Computed values

r²SCAN predicts that silver chromium disulfide (space group R3m, rhombohedral) has a volume per atom of 18 Å³/atom. Measurements on AgCrS2 (R3m) find a volume of 18.11 Å³/atom (diffraction).
r²SCAN predicts that RaBa (space group Fd-3m, cubic) has a volume per atom of 69 Å³/atom.
r²SCAN+rVV10 gives Ba4Ti3SnO12 (space group Cm, monoclinic) (non-spin-polarized) a volume per atom of 13 Å³/atom.
r²SCAN gives Si2S3 (space group P-31m, trigonal) a volume per atom of 24 Å³/atom.
r²SCAN+rVV10 predicts that CsCuTiSe3 (space group Cmc21, orthorhombic) has a volume per atom of 25 Å³/atom.
r²SCAN predicts that BaIr2Si (space group P4mm, tetragonal) has a volume per atom of 23 Å³/atom.
r²SCAN gives Sc2B3H (space group Cmcm, orthorhombic) a volume per atom of 10 Å³/atom.
HSE06 predicts that Ba2YNbO6 (space group Fm-3m) has a volume per atom of 15 Å³/atom. Experiment gives Ba2YNbO6 (Fm-3m) a volume of 14.99 Å³/atom (diffraction).
r²SCAN+rVV10 predicts that MgAlSbTe (space group Pmn21, orthorhombic) has a volume per atom of 31 Å³/atom.
r²SCAN+rVV10 gives Mo3Se2S4 (space group Amm2) a volume per atom of 21 Å³/atom.
r²SCAN gives CaPt2Al2 (space group I4/mmm, tetragonal) a volume per atom of 19 Å³/atom.
r²SCAN+rVV10 gives LiInI2 (space group R-3m, rhombohedral) a volume per atom of 33 Å³/atom.